Computed values

Task: estimate the r²SCAN result for orthorhombic Ca₃ErGa₂ (space group Pmc2₁) (non-spin-polarized).
Answer: ΔHf -0.44 eV per atom

Task: estimate the r²SCAN+rVV10 result for monoclinic K₃Be₂F₇ (space group C2).
Answer: ΔHf -3.36 eV per atom

Task: estimate the r²SCAN result for orthorhombic BaNdGaO₄ (space group P2₁2₁2₁).
Answer: ΔHf -2.96 eV per atom

Task: estimate the r²SCAN result for Ga2SiAs2 (space group Imm2).
Answer: ΔHf -0.33 eV per atom

Q: What does r²SCAN+rVV10 give for NaBe2As2 (space group I4/mmm)?
A: The ΔHf is -0.35 eV per atom.

Task: estimate the r²SCAN+rVV10 result for orthorhombic CsHgAs (space group Cmcm).
Answer: ΔHf -0.43 eV per atom

Task: estimate the r²SCAN result for Cu2AuPSe4 (space group Pmn21).
Answer: ΔHf -0.12 eV per atom

Q: What does r²SCAN give for tetragonal LiMg₂Zr (space group P4/mmm)?
A: The ΔHf is 0.01 eV per atom.

Q: What does r²SCAN give for tetragonal Rb₃Cl₂F₃ (space group P4/mmm)?
A: The ΔHf is -2.21 eV per atom.

Q: What does r²SCAN give for tetragonal LaTcSi₃ (space group I4mm)?
A: The ΔHf is -0.55 eV per atom.

Q: What does r²SCAN give for monoclinic Li₂CuTaO₄ (space group C2/c)?
A: The ΔHf is -2.35 eV per atom.

Q: What does HSE give for hexagonal NaNbO₂ (space group P6₃/mmc)?
A: The ΔHf is -2.32 eV per atom.

Q: What does r²SCAN+rVV10 give for pseudobrookite-type magnesium dititanate?
A: The ΔHf is -3.32 eV per atom.
Measurements on it find a formation enthalpy of -2509 kJ/mol (298 K, NIST-JANAF thermochemical tables).

Q: What does r²SCAN give for CaY2H4O2 (space group C2/m)?
A: The ΔHf is -1.85 eV per atom.

Task: estimate the GGA-PBE result for hexagonal CeNiBe (space group P6̄2m).
Answer: ΔHf -0.22 eV per atom

Q: What does r²SCAN give for tetragonal Lu(BF₄)F₂ (space group P4̄)?
A: The ΔHf is -3.66 eV per atom.